Computed values

compound & symmetry & system & method & remark & maximum zone-center phonon frequency (no LO-TO splitting) [cm^-1] & experimental value \\
\hline
TiYLu2O6 & R32 & - & SevenNet-l3i5+D3(BJ) (machine-learned potential) & without LO-TO splitting & 611 & - \\
AsPtSr & P6$_3$/mmc & - & GGA-PBE & without LO-TO splitting & 207 & - \\
trigonal tellurium & - & +0.8% [1$\bar{1}$00] uniaxial strain & r2SCAN+D3(BJ) & without LO-TO splitting & 138 & unstrained Te (P3221): highest zone-centre phonon = 141 cm⁻¹ (Raman at room temperature) \\
H$_6$LiNaSi & F$\bar{4}$3m & - & r²SCAN & without LO-TO splitting & 1987 & - \\